Relaxed structures from a DFT study of P on O's site in PbTiO3 (P4mm)

They can include metastable forms and reference structures, such as a clean host or a free molecule. Learned potentials proposed many of the starting structures, and made any amorphous part.

A periodic cell (O68PPb23Ti23, charge +6, atomic moments summing to 0.7 μB), relaxed in r2SCAN with forces of up to 0.13 eV/Å left:
115
Lattice="-11.5269 3.8423 0 0 -11.5269 4.4826 -3.8423 7.6846 8.9651" pbc="T T T"
O -3.859 -1.884 1.628
O -9.53 0.021 1.649
O -1.963 0.019 1.559
O -11.531 2.017 1.621
O -3.866 2.013 1.646
O -5.852 0.035 1.658
O -7.699 2.236 1.729
O -9.329 3.872 1.763
Ti -5.768 -1.927 2.044
Ti -1.902 1.914 2.049
Ti -9.579 -1.933 2.09
Ti -1.96 -1.9 2.079
Ti -9.734 1.822 2.102
Ti -5.66 1.821 2.139
P -7.696 3.863 2.059
O -5.73 -5.81 3.781
O -1.92 -5.825 3.805
O -5.787 -1.972 3.821
O -1.93 -1.911 3.842
O -1.912 1.897 3.802
O -9.592 -5.78 3.913
O -9.559 -1.941 3.851
O -9.68 1.85 3.854
O -5.727 1.88 3.89
Pb -3.762 -7.681 4.402
Pb -11.676 -3.642 4.352
Pb -7.515 -3.645 4.353
Pb -3.753 -3.813 4.508
Pb -3.844 3.782 4.528
Pb -11.504 0.009 4.58
Pb -7.687 0.015 4.576
Pb -3.82 -0.03 4.571
Pb -11.588 3.75 4.59
Pb -7.664 3.747 4.828
Ti -9.697 -5.673 5.768
O -1.86 -7.717 6.04
O -11.465 -5.871 6.11
O -3.828 -5.887 6.14
O -9.494 -3.919 6.141
O -5.804 -3.87 6.112
O -11.493 -1.988 6.115
O -7.66 -1.93 6.105
O -11.499 5.736 6.129
O -13.417 7.642 6.088
O -6.059 -7.68 6.212
O -7.687 -6.048 6.199
O -1.929 -3.898 6.177
O -3.837 -1.978 6.159
O -9.614 -0.025 6.185
O -5.734 -0.021 6.2
O -11.542 1.886 6.168
O -7.682 1.875 6.234
O -3.816 1.901 6.169
O -13.435 3.801 6.155
O -9.625 3.821 6.224
O -5.747 3.814 6.175
O -7.71 5.744 6.155
Ti -5.768 5.763 6.546
Ti -1.875 -5.809 6.599
Ti -5.626 -5.667 6.592
Ti -9.571 -1.939 6.583
Ti -5.748 -1.912 6.614
Ti -5.71 1.88 6.643
Ti -13.424 5.732 6.59
Ti -1.934 -1.961 6.654
Ti -9.63 1.884 6.669
Ti -9.63 5.744 6.684
O -5.703 -5.727 8.344
O -9.591 -1.948 8.345
O -5.75 5.824 8.321
O -13.42 9.581 8.295
O -13.39 -2.012 8.358
O -5.773 -1.973 8.375
O -13.441 1.898 8.418
O -9.641 1.878 8.427
O -5.693 1.923 8.408
O -13.398 5.792 8.353
O -9.651 5.813 8.441
Pb -4.044 7.555 8.814
Pb -11.497 -0.041 8.922
Pb -11.56 7.609 8.913
Pb -11.59 -3.859 8.996
Pb -3.814 -3.861 9.019
Pb -7.598 -3.849 8.979
Pb -7.659 -0.009 8.974
Pb -3.827 0.004 9.005
Pb -11.525 3.824 9.006
Pb -3.855 3.79 8.965
Pb -7.659 3.856 9.003
Pb -7.7 7.686 8.958
O -7.657 -1.954 10.531
O -3.847 -5.783 10.616
O -9.597 -3.919 10.556
O -5.758 -3.86 10.581
O -3.813 -1.951 10.612
O -11.519 -1.929 10.596
O -9.648 -0.028 10.62
O -5.732 -0.003 10.592
O -7.652 1.916 10.555
O -3.809 1.947 10.606
O -13.451 3.82 10.63
O -9.598 3.848 10.586
O -5.755 3.876 10.592
O -11.53 5.739 10.593
O -13.404 -0.007 10.666
O -11.539 1.888 10.665
Ti -9.542 -2.029 10.934
Ti -13.483 -1.979 11.018
Ti -5.741 -1.915 11.002
Ti -13.45 1.93 10.998
Ti -9.54 1.949 10.981
Ti -5.741 1.937 10.986
Pb -11.356 -0.119 12.484
O -9.616 -1.924 12.707
O -5.78 -1.924 12.77

A periodic cell (O35PPb12Ti12, charge +7), relaxed in HSE06:
60
Lattice="7.6846 -3.8423 4.4826 3.8423 7.6846 -4.4826 -3.8423 7.6846 4.4826" pbc="T T T"
O 3.824 5.829 -2.699
Ti 5.623 5.691 -2.276
O 5.666 5.648 -0.552
O 1.922 9.691 -0.605
O 1.926 5.788 -0.49
O 1.917 1.945 -0.386
Pb 3.962 4.005 0.016
Pb 3.707 11.527 -0.038
Pb 7.665 3.895 0.127
Pb 3.782 7.686 0.104
Pb 0.006 7.803 0.114
Pb -0.058 11.51 0.121
Pb 7.683 7.678 0.421
Ti 1.778 2.051 1.464
O 5.794 7.746 1.631
O 3.864 9.601 1.649
O 3.836 5.844 1.68
O 7.65 5.826 1.683
O 2.03 11.598 1.676
O 0.026 1.871 1.775
O 7.632 1.858 1.847
O 1.987 3.797 1.799
O 9.542 3.838 1.766
O 5.673 3.889 1.79
O -0.025 5.816 1.761
O 1.841 7.736 1.759
O -0.039 9.664 1.842
O 3.809 1.66 1.964
O 2.189 0.079 2.052
O 5.431 0.061 2.068
Ti 1.961 5.755 2.11
P 3.81 0.068 2.247
Ti 9.592 5.731 2.155
Ti 5.704 5.828 2.184
Ti 1.991 9.666 2.152
Ti 5.696 9.658 2.2
Ti 9.565 1.944 2.265
Ti 5.86 2.115 2.289
Ti -1.927 9.712 2.251
Pb 0.174 7.634 3.689
O 1.883 5.87 3.839
O -1.883 5.776 3.866
O 5.697 5.886 3.913
O 1.942 9.617 3.872
O 5.736 9.63 3.934
O 5.81 -2.054 3.978
O 5.825 2.084 4.025
Pb 7.483 0.245 4.505
Pb 7.471 11.391 4.521
Pb 3.904 3.952 4.63
Pb 3.906 7.733 4.579
O 5.707 0.024 6.117
O 3.777 1.945 6.11
O 1.839 3.884 6.215
O 5.724 3.95 6.302
O 3.819 5.876 6.275
O 5.759 7.711 6.27
O -0.028 6.164 6.412
Ti 5.723 1.993 6.626
Ti 2.021 5.66 6.741

A periodic cell (O35PPb12Ti12, charge +6, net moment 1 μB), relaxed in HSE06 with forces of up to 0.24 eV/Å left:
60
Lattice="7.6846 -3.8423 4.4826 3.8423 7.6846 -4.4826 -3.8423 7.6846 4.4826" pbc="T T T"
O 3.827 5.822 -2.74
Ti 5.647 5.714 -2.351
O 5.698 5.679 -0.621
O 1.9 1.968 -0.458
O 1.954 5.797 -0.512
O 1.963 9.655 -0.541
Pb 11.302 3.747 0.047
Pb 3.988 4.009 0
Pb 3.775 11.538 -0.017
Pb 3.817 7.679 0.136
Pb 0.009 7.768 0.118
Pb -0.056 11.518 0.135
Pb 7.659 3.921 0.167
Pb 7.641 7.677 0.46
Ti 1.793 2.041 1.399
O 3.883 9.629 1.628
O 2.026 11.602 1.632
O 3.852 5.809 1.669
O 1.884 7.731 1.729
O 3.816 1.674 1.815
O 0.033 1.858 1.751
O 1.981 3.802 1.754
O 5.653 3.878 1.8
O 9.562 3.85 1.774
O -0.018 5.834 1.754
O -0.026 9.662 1.797
O 2.181 0.065 1.851
O 5.464 0.063 1.903
O 7.624 1.876 1.861
O 7.638 5.767 1.852
O 5.715 7.726 1.876
Ti 1.975 5.736 2.079
Ti 2.014 9.675 2.101
P 3.816 0.064 2.169
Ti 9.568 1.956 2.243
Ti 9.594 5.747 2.22
Ti 5.828 2.094 2.272
Ti 5.711 5.822 2.291
Ti 5.699 9.648 2.287
Pb 0.19 7.647 3.662
O 1.903 5.846 3.807
O 1.972 9.643 3.82
O -1.858 5.798 3.922
O 5.752 -1.984 3.976
O 5.768 2.031 4.012
O 5.651 5.804 4.025
O 5.672 9.68 4.02
Pb 7.457 0.231 4.533
Pb 3.863 7.753 4.597
Pb 3.889 3.915 4.681
O 5.761 0.021 6.241
O 5.754 7.719 6.241
O 3.767 2.001 6.302
O 1.808 3.898 6.251
O 5.736 3.936 6.293
O 3.803 5.859 6.267
O -0.011 6.138 6.269
Ti 5.707 1.973 6.689
Ti 1.989 5.683 6.733
Ti 5.751 5.864 6.665

A periodic cell (O35PPb12Ti12, charge +5), relaxed in HSE06 with forces of up to 0.29 eV/Å left:
60
Lattice="7.6846 -3.8423 4.4826 3.8423 7.6846 -4.4826 -3.8423 7.6846 4.4826" pbc="T T T"
O 3.832 5.823 -2.789
Ti 5.67 5.737 -2.416
O 5.73 5.705 -0.685
O 1.9 1.975 -0.502
O 1.987 5.809 -0.535
O 2.004 9.631 -0.519
Pb 11.305 3.77 0.046
Pb 4.018 4.019 -0.017
Pb 3.825 11.55 0.018
Pb 0.004 7.741 0.116
Pb 3.834 7.668 0.149
Pb -0.042 11.521 0.139
Pb 7.642 3.947 0.196
Pb 7.603 7.677 0.466
Ti 1.813 2.022 1.343
O 3.866 5.786 1.647
O 3.898 9.642 1.615
O 2.024 11.6 1.599
O 2.157 0.072 1.749
O 3.819 1.684 1.706
O 0.042 1.87 1.713
O 1.986 3.796 1.702
O -0.007 5.838 1.736
O 1.919 7.72 1.694
O 5.504 0.07 1.785
O 5.639 3.864 1.798
O 9.576 3.863 1.769
O -0.018 9.649 1.755
O 7.624 1.896 1.872
O 7.622 5.724 1.961
Ti 1.984 5.717 2.056
O 5.641 7.713 2.087
Ti 2.021 9.669 2.06
P 3.816 0.071 2.237
Ti 9.573 1.963 2.218
Ti 9.597 5.757 2.244
Ti 5.805 2.075 2.257
Ti 5.708 5.811 2.371
Ti 5.692 9.637 2.359
Pb 0.217 7.636 3.724
O 1.928 5.832 3.782
O 1.992 9.646 3.781
O -1.845 5.812 3.948
O 5.692 -1.904 3.978
O 5.711 1.986 3.998
O 5.613 5.735 4.109
O 5.622 9.725 4.09
Pb 7.43 0.217 4.547
Pb 3.835 7.755 4.623
Pb 3.872 3.899 4.717
O 0.002 6.132 6.158
O 5.759 7.717 6.225
O 5.784 0.025 6.29
O 1.785 3.918 6.297
O 5.738 3.919 6.277
O 3.793 5.84 6.28
O 3.754 2.046 6.434
Ti 5.754 5.852 6.626
Ti 5.706 1.964 6.72
Ti 1.959 5.716 6.728

A periodic cell (O35PPb12Ti12, charge +4, net moment 1 μB), relaxed in HSE06:
60
Lattice="7.6846 -3.8423 4.4826 3.8423 7.6846 -4.4826 -3.8423 7.6846 4.4826" pbc="T T T"
O 3.928 5.911 -2.753
Ti 5.686 5.562 -2.253
O 1.984 1.913 -0.702
O 1.974 5.689 -0.601
O 1.99 9.609 -0.618
O 5.691 5.623 -0.531
Pb 11.427 3.801 0.007
Pb 0.009 7.716 0.038
Pb 3.839 11.523 0.044
Pb 3.859 3.847 0.098
Pb -0.012 3.886 0.085
Pb 3.846 7.677 0.096
Pb 7.675 3.836 0.165
Pb 7.663 7.629 0.289
O 0.003 5.807 1.638
O 1.932 7.691 1.638
O 0.009 9.601 1.624
O 0.092 1.716 1.722
O 9.547 3.792 1.691
O 3.836 5.739 1.714
O 5.739 7.678 1.723
O 3.84 9.622 1.682
O 1.932 11.52 1.712
P 3.684 0.003 1.776
O 3.787 1.774 1.831
O 7.62 1.787 1.792
O 1.888 3.848 1.759
O 5.708 3.815 1.802
O 7.671 5.734 1.762
O 5.309 0.003 1.957
Ti 9.625 5.715 2.147
Ti 1.952 5.803 2.128
Ti 1.956 9.586 2.11
Ti 5.728 9.601 2.129
Ti 9.623 1.909 2.165
Ti 1.838 2.102 2.243
Ti 5.727 5.776 2.191
Ti 5.816 2.014 2.271
Pb -0.097 7.708 3.612
O -1.855 5.841 3.779
O 1.852 5.88 3.847
O 1.867 9.53 3.833
O 5.813 -2.067 3.939
O 5.72 5.845 3.924
O 5.755 9.632 3.864
O 1.836 2.027 3.962
O 5.786 1.971 3.995
Pb 7.657 7.645 4.511
Pb 3.875 7.728 4.507
Pb 3.85 3.838 4.606
O 5.728 3.893 6.141
O 5.84 7.74 6.093
O 5.825 -0.051 6.179
O 3.821 1.913 6.158
O 1.889 3.875 6.19
O 3.767 5.934 6.205
O -0.054 5.923 6.303
Ti 5.741 1.895 6.535
Ti 5.736 5.838 6.541
Ti 1.969 5.663 6.694

A periodic cell (O35PPb12Ti12, charge +3), relaxed in HSE06 with forces of up to 0.20 eV/Å left:
60
Lattice="7.6846 -3.8423 4.4826 3.8423 7.6846 -4.4826 -3.8423 7.6846 4.4826" pbc="T T T"
O 3.818 5.736 -2.956
Ti 5.679 5.57 -2.498
O 5.627 5.755 -0.782
O 1.957 9.55 -0.717
O 1.978 5.826 -0.631
O 1.751 1.754 -0.435
Pb 3.796 7.652 0.018
Pb 7.598 3.822 0.11
Pb -0.029 4.011 0.091
Pb -0.027 7.693 0.132
Pb 7.699 7.66 0.116
Pb 3.804 11.502 0.111
Pb 3.901 3.947 0.154
P 1.385 0.9 0.924
O 9.644 3.826 1.555
O 5.764 7.617 1.632
O 5.76 0.035 1.735
O 0.303 1.817 1.724
O 7.721 1.939 1.689
O 5.807 3.883 1.675
O 0.01 5.835 1.708
O 3.847 5.782 1.721
O 7.69 5.776 1.701
O 1.918 7.712 1.677
O 3.789 9.584 1.651
O 1.912 11.457 1.666
O 1.916 4.016 1.764
O -0.05 9.577 1.79
O 3.935 2.069 1.947
Ti 5.657 9.482 1.944
Ti 9.623 1.916 2.132
Ti 9.544 5.711 2.053
Ti 5.824 1.941 2.217
Ti 5.733 5.758 2.192
Ti 1.922 5.878 2.205
Ti 1.885 9.556 2.181
Ti 2.198 2.366 2.514
O 5.681 9.429 3.737
O 5.768 -1.908 3.889
O 5.912 1.926 3.947
O -1.91 5.686 3.903
O 5.759 5.777 3.928
O 1.854 5.924 3.949
O 1.93 9.572 3.908
Pb 7.208 11.139 4.059
O 1.941 1.895 4.22
Pb 7.586 7.563 4.548
Pb 0.25 7.611 4.567
Pb 3.897 7.707 4.636
Pb 3.878 3.869 4.753
O 5.885 -0.046 6.151
O 3.878 1.894 6.21
O 1.886 3.872 6.232
O 5.734 3.868 6.225
O 3.849 5.757 6.238
O -0.092 5.875 6.162
O 5.76 7.633 6.258
Ti 5.781 1.87 6.664
Ti 5.721 5.722 6.674
Ti 1.879 5.779 6.653

A periodic cell (O35PPb12Ti12, charge +2, net moment 1 μB), relaxed in HSE06 with forces of up to 0.25 eV/Å left:
60
Lattice="7.6846 -3.8423 4.4826 3.8423 7.6846 -4.4826 -3.8423 7.6846 4.4826" pbc="T T T"
O 3.832 5.543 -2.822
Ti 5.683 5.523 -2.337
O 1.948 5.764 -0.669
O 1.949 9.509 -0.684
O 1.951 2.04 -0.648
O 5.689 5.611 -0.609
Pb 7.645 3.808 0.095
Pb 0.062 3.929 0.054
Pb 3.845 3.885 0.107
Pb 3.788 7.631 0.123
Pb -0.019 7.692 0.105
Pb 7.747 7.659 0.139
Pb 3.816 11.562 0.126
O 9.719 3.809 1.535
O 7.715 1.932 1.65
O 5.806 7.635 1.631
O 5.74 0.046 1.693
P 1.288 0.382 1.694
O 5.811 3.85 1.694
O 7.722 5.726 1.679
O 0.02 5.816 1.675
O 3.828 5.773 1.742
O 1.915 7.69 1.668
O 3.835 9.542 1.677
O 0.013 9.616 1.671
O 1.992 11.433 1.669
O 1.863 3.979 1.751
O 0.296 1.659 1.901
O 3.92 2.031 1.878
Ti 5.713 9.532 1.968
Ti 9.651 1.913 2.084
Ti 5.733 5.735 2.138
Ti 9.564 5.693 2.088
Ti 5.848 1.938 2.193
Ti 1.892 5.852 2.223
Ti 1.895 9.553 2.155
Ti 2.214 2.324 2.513
O 5.823 9.563 3.745
O 5.817 -1.916 3.85
O 5.911 1.892 3.92
O -1.897 5.712 3.856
O 5.775 5.765 3.864
O 1.855 9.576 3.884
O 1.796 5.894 3.955
Pb 7.361 11.328 3.996
O 2.016 2.03 4.231
Pb 7.611 7.615 4.497
Pb 3.853 7.697 4.593
Pb 0.062 7.75 4.594
Pb 3.933 3.911 4.719
O 5.718 7.676 6.081
O 5.921 -0.095 6.159
O 3.91 1.898 6.179
O 1.887 3.896 6.229
O 5.757 3.852 6.205
O 3.807 5.777 6.177
O -0.139 5.91 6.199
Ti 5.813 1.881 6.62
Ti 1.879 5.812 6.602
Ti 5.779 5.802 6.62

A periodic cell (O35PPb12Ti12, charge +1), relaxed in HSE06 with forces of up to 0.18 eV/Å left:
60
Lattice="7.6846 -3.8423 4.4826 3.8423 7.6846 -4.4826 -3.8423 7.6846 4.4826" pbc="T T T"
O 3.828 5.525 -2.8
Ti 5.665 5.542 -2.231
O 1.973 2.069 -0.717
O 1.946 5.748 -0.674
O 1.974 9.518 -0.692
O 5.696 5.537 -0.496
Pb 0.081 3.896 0.041
Pb 7.649 3.796 0.118
Pb 3.84 3.869 0.143
Pb 7.711 7.649 0.133
Pb 0.006 7.692 0.1
Pb 3.836 7.659 0.104
Pb 3.796 11.59 0.132
O 9.712 3.791 1.535
O 0.026 5.822 1.642
O 5.794 7.643 1.626
O 0.016 9.62 1.632
O 5.722 0.051 1.698
O 7.707 1.915 1.654
O 5.831 3.842 1.736
O 1.828 3.958 1.737
O 7.748 5.737 1.684
O 1.919 7.694 1.692
O 3.836 9.561 1.705
O 1.973 11.443 1.652
P 1.415 0.266 1.781
O 3.825 5.747 1.761
O 0.32 1.579 1.862
O 3.907 2.067 1.901
Ti 5.721 9.568 1.99
Ti 9.65 1.903 2.079
Ti 5.741 5.731 2.133
Ti 9.608 5.683 2.08
Ti 5.828 1.923 2.209
Ti 1.894 5.846 2.224
Ti 1.905 9.572 2.161
Ti 2.165 2.29 2.505
O 5.819 -1.903 3.844
O -1.877 5.721 3.787
O 5.846 9.586 3.753
O 5.9 1.878 3.939
O 1.816 5.828 3.949
O 5.783 5.772 3.861
O 1.863 9.645 3.885
Pb 7.471 11.374 4.06
O 1.987 2.096 4.239
Pb 7.642 7.636 4.498
Pb 3.798 7.704 4.587
Pb -0.154 7.779 4.577
Pb 3.901 3.922 4.685
O 5.712 7.68 6.031
O 5.95 -0.107 6.145
O 3.796 5.789 6.149
O 3.904 1.892 6.157
O 1.876 3.909 6.238
O 5.754 3.859 6.166
O -0.173 5.911 6.239
Ti 5.782 5.815 6.549
Ti 5.821 1.88 6.551
Ti 1.864 5.829 6.599

A periodic cell (O35PPb12Ti12, net moment 1 μB), relaxed in HSE06:
60
Lattice="7.6846 -3.8423 4.4826 3.8423 7.6846 -4.4826 -3.8423 7.6846 4.4826" pbc="T T T"
O 3.881 5.614 -2.729
Ti 5.754 5.419 -2.141
O 1.941 1.97 -0.694
O 1.954 9.579 -0.671
O 1.956 5.786 -0.644
O 5.74 5.494 -0.407
Pb -0.029 11.505 0.043
Pb -0.011 3.871 0.068
Pb -0.026 7.707 0.056
Pb 3.878 7.697 0.081
Pb 7.684 7.677 0.112
Pb 3.81 11.552 0.136
Pb 3.821 3.839 0.155
Pb 7.704 3.801 0.186
O 9.71 3.823 1.626
O 1.885 4.005 1.617
O 7.725 5.74 1.649
O -0.004 5.825 1.633
O 1.928 7.697 1.627
O 5.792 7.684 1.603
O -0.003 9.571 1.637
O 1.901 11.376 1.598
O 5.647 0.014 1.677
O 7.69 1.892 1.695
O 0.042 2.062 1.739
O 5.8 3.822 1.744
O 3.84 5.782 1.716
O 3.843 9.59 1.715
O 3.796 2.075 1.838
P 1.896 0.001 1.856
Ti 9.66 1.912 2.127
Ti 1.909 5.848 2.141
Ti 5.768 5.754 2.087
Ti 9.659 5.77 2.096
Ti 1.913 9.545 2.144
Ti 5.767 9.625 2.075
Ti 5.729 1.925 2.175
Ti 1.908 2.267 2.34
O -1.913 5.75 3.767
O 5.802 5.817 3.817
O 5.854 9.591 3.811
O 5.848 -1.911 3.887
O 5.793 1.904 3.896
O 1.84 5.815 3.872
O 1.855 9.591 3.875
O 1.873 2.186 4.071
Pb 7.637 11.501 4.416
Pb 0.003 7.695 4.461
Pb 3.846 3.903 4.625
Pb 3.84 7.707 4.624
O 5.754 0.009 6.104
O 3.844 1.93 6.093
O 5.73 3.873 6.112
O 3.811 5.826 6.137
O 5.764 7.687 6.088
O 1.958 3.878 6.214
O -0.045 5.623 6.318
Ti 5.767 1.924 6.537
Ti 1.888 5.778 6.644
Ti 5.77 5.789 6.563

A periodic cell (O35PPb12Ti12, charge -1), relaxed in HSE06 with forces of up to 0.11 eV/Å left:
60
Lattice="7.6846 -3.8423 4.4826 3.8423 7.6846 -4.4826 -3.8423 7.6846 4.4826" pbc="T T T"
Pb 3.889 7.651 -4.443
O 3.846 5.517 -2.732
Ti 5.768 5.422 -2.177
O 1.929 1.966 -0.658
O 1.944 9.58 -0.676
O 1.945 5.784 -0.647
O 5.77 5.476 -0.443
Pb 3.875 7.699 0.047
Pb -0.037 3.882 0.073
Pb 3.827 3.85 0.123
Pb -0.032 7.702 0.083
Pb 7.67 7.692 0.075
Pb -0.037 11.483 0.059
Pb 3.831 11.528 0.125
Pb 7.731 3.805 0.17
O 1.891 4.009 1.573
O -0.013 5.812 1.639
O 7.728 5.755 1.636
O 1.926 7.692 1.639
O 5.787 7.678 1.569
O 1.909 11.362 1.58
O 5.636 0.009 1.711
O 7.691 1.884 1.683
O 0.005 2.146 1.728
O 5.85 3.844 1.726
O 9.723 3.817 1.664
O 3.849 5.77 1.687
O -0.014 9.577 1.658
O 3.846 9.581 1.692
O 3.839 2.156 1.798
P 1.896 -0.004 1.909
Ti 9.655 1.897 2.122
Ti 1.914 5.837 2.135
Ti 5.776 5.754 2.076
Ti 9.651 5.783 2.088
Ti 5.768 9.609 2.103
Ti 5.732 1.947 2.159
Ti 1.92 9.543 2.15
Ti 1.913 2.257 2.288
O -1.918 5.732 3.801
O 5.792 5.812 3.806
O 5.789 9.504 3.829
O 5.803 -1.892 3.902
O 5.783 1.942 3.883
O 1.886 5.75 3.859
O 1.91 9.633 3.876
O 1.9 2.198 4.021
Pb 3.831 3.888 4.638
Pb -0.033 7.685 4.572
Pb 3.828 7.694 4.629
O 5.732 0.034 6.107
O 3.84 1.921 6.116
O 5.736 3.865 6.13
O 5.718 7.651 6.104
O 1.969 3.84 6.223
O 3.804 5.801 6.156
O -0.004 5.54 6.29
Ti 5.753 1.916 6.566
Ti 5.756 5.775 6.595
Ti 1.888 5.751 6.663

A periodic cell (O35PPb12Ti12, charge +7), relaxed in DD-RSH-CAM with forces of up to 0.22 eV/Å left:
60
Lattice="7.6846 -3.8423 4.4826 3.8423 7.6846 -4.4826 -3.8423 7.6846 4.4826" pbc="T T T"
O 3.825 5.817 -2.696
Ti 5.624 5.694 -2.28
O 5.657 5.643 -0.564
O 1.94 9.71 -0.638
O 1.931 5.797 -0.492
O 1.919 1.938 -0.379
Pb 3.971 4.007 0.019
Pb 3.684 11.525 -0.031
Pb 11.3 3.693 0.055
Pb 7.673 3.892 0.142
Pb 3.781 7.695 0.115
Pb -0.001 7.811 0.123
Pb -0.074 11.503 0.145
Pb 7.666 7.689 0.428
Ti 1.785 2.047 1.445
O 5.794 7.75 1.64
O 0.04 1.875 1.746
O -0.027 5.832 1.736
O 3.837 5.84 1.66
O 7.655 5.838 1.679
O 1.844 7.736 1.744
O 3.861 9.61 1.661
O 2.016 11.599 1.681
O 1.979 3.791 1.755
O 9.546 3.835 1.761
O 5.685 3.889 1.788
O -0.045 9.655 1.839
O 7.631 1.874 1.864
O 3.816 -1.513 1.965
O 2.201 0.075 2.041
O 3.807 1.649 1.969
O 5.417 0.063 2.092
Ti 1.961 5.739 2.076
Ti 9.61 5.735 2.13
Ti 5.702 5.83 2.174
Ti 1.989 9.664 2.154
Ti 5.692 9.662 2.21
P 3.807 0.07 2.253
Ti 9.568 1.943 2.273
Ti 5.854 2.116 2.293
Ti -1.926 9.704 2.273
Pb 0.209 7.612 3.686
O -1.868 5.759 3.836
O 1.88 5.87 3.791
O 5.681 5.894 3.893
O 1.942 9.605 3.858
O 5.733 9.623 3.936
O 5.813 -2.054 3.999
O 5.825 2.089 4.018
Pb 7.479 0.26 4.508
Pb 3.919 7.729 4.607
Pb 3.906 3.959 4.654
O 5.698 0.03 6.097
O 3.773 1.936 6.119
O 1.856 3.891 6.258
O 5.722 3.954 6.3
O 3.817 5.867 6.301
O 5.75 7.705 6.282
Ti 5.722 1.995 6.61
Ti 2.017 5.664 6.771

A periodic cell (O35PPb12Ti12, charge +6, net moment 1 μB), relaxed in DD-RSH-CAM:
60
Lattice="7.6846 -3.8423 4.4826 3.8423 7.6846 -4.4826 -3.8423 7.6846 4.4826" pbc="T T T"
O 3.824 5.819 -2.744
Ti 5.645 5.716 -2.361
O 5.687 5.681 -0.644
O 1.981 9.661 -0.566
O 1.904 1.963 -0.452
O 1.958 5.805 -0.523
Pb 4.009 4.028 -0.002
Pb 3.762 11.53 0.002
Pb 11.289 3.742 0.057
Pb 0.001 7.774 0.119
Pb 7.656 3.926 0.185
Pb 3.812 7.682 0.159
Pb -0.06 11.51 0.151
Pb 7.64 7.677 0.488
Ti 1.793 2.04 1.382
O 3.88 9.632 1.645
O 2.019 11.601 1.633
O 0.04 1.863 1.732
O 1.976 3.799 1.717
O -0.018 5.845 1.739
O 3.854 5.807 1.658
O 1.881 7.731 1.716
O 2.195 0.066 1.837
O 3.813 1.662 1.813
O 5.657 3.877 1.799
O 9.565 3.851 1.768
O 7.638 5.77 1.849
O -0.035 9.656 1.795
O 5.451 0.064 1.918
O 7.624 1.882 1.86
O 5.713 7.728 1.889
Ti 1.978 5.726 2.057
Ti 2.009 9.674 2.095
P 3.813 0.065 2.171
Ti 9.568 1.955 2.242
Ti 9.598 5.752 2.205
Ti 5.828 2.096 2.271
Ti 5.708 5.819 2.291
Ti 5.696 9.649 2.296
Pb 0.22 7.624 3.654
O 1.897 5.844 3.771
O 1.967 9.63 3.802
O -1.841 5.789 3.911
O 5.754 -1.986 3.979
O 5.766 2.036 3.998
O 5.638 5.803 4.014
O 5.668 9.679 4.02
Pb 7.443 0.246 4.543
Pb 3.881 7.747 4.614
Pb 3.892 3.928 4.707
O 5.764 0.027 6.231
O 3.769 2.001 6.318
O 1.815 3.901 6.28
O 5.732 3.937 6.294
O 3.803 5.855 6.284
O -0.008 6.146 6.289
O 5.752 7.711 6.251
Ti 5.709 1.972 6.691
Ti 1.988 5.683 6.748
Ti 5.748 5.857 6.687

A periodic cell (O35PPb12Ti12, charge +5), relaxed in DD-RSH-CAM:
60
Lattice="7.6846 -3.8423 4.4826 3.8423 7.6846 -4.4826 -3.8423 7.6846 4.4826" pbc="T T T"
O 3.83 5.819 -2.795
Ti 5.67 5.74 -2.436
O 5.715 5.701 -0.716
O 1.907 1.969 -0.503
O 1.993 5.819 -0.549
O 2.018 9.639 -0.54
Pb 4.032 4.034 -0.012
Pb 3.82 11.538 0.036
Pb 11.288 3.768 0.057
Pb -0.003 7.744 0.134
Pb 7.651 3.95 0.211
Pb 3.829 7.675 0.176
Pb -0.052 11.515 0.151
Pb 7.596 7.684 0.484
Ti 1.818 2.022 1.33
O 3.868 5.786 1.645
O 3.895 9.648 1.64
O 2.014 11.596 1.598
O 2.171 0.07 1.734
O 3.818 1.676 1.71
O 0.049 1.871 1.693
O 1.983 3.798 1.669
O -0.013 5.842 1.724
O 1.917 7.722 1.68
O 5.493 0.07 1.8
O 5.649 3.866 1.799
O 9.578 3.867 1.768
O -0.025 9.648 1.752
O 7.624 1.903 1.87
Ti 1.981 5.71 2.03
O 7.624 5.728 1.956
O 5.636 7.715 2.105
Ti 2.016 9.666 2.062
P 3.814 0.075 2.227
Ti 9.574 1.963 2.218
Ti 9.604 5.764 2.233
Ti 5.804 2.074 2.25
Ti 5.706 5.815 2.369
Ti 5.691 9.637 2.372
O 1.918 5.83 3.745
Pb 0.251 7.612 3.718
O 1.98 9.634 3.768
O -1.829 5.801 3.943
O 5.691 -1.902 3.976
O 5.718 1.989 3.979
O 5.604 5.729 4.094
O 5.621 9.725 4.093
Pb 7.42 0.222 4.564
Pb 3.851 7.755 4.636
Pb 3.879 3.904 4.747
O 0.005 6.138 6.174
O 5.753 7.713 6.234
O 5.779 0.03 6.278
O 1.791 3.92 6.321
O 5.733 3.918 6.284
O 3.793 5.838 6.289
O 3.756 2.048 6.454
Ti 5.752 5.845 6.637
Ti 5.703 1.962 6.727
Ti 1.958 5.717 6.739
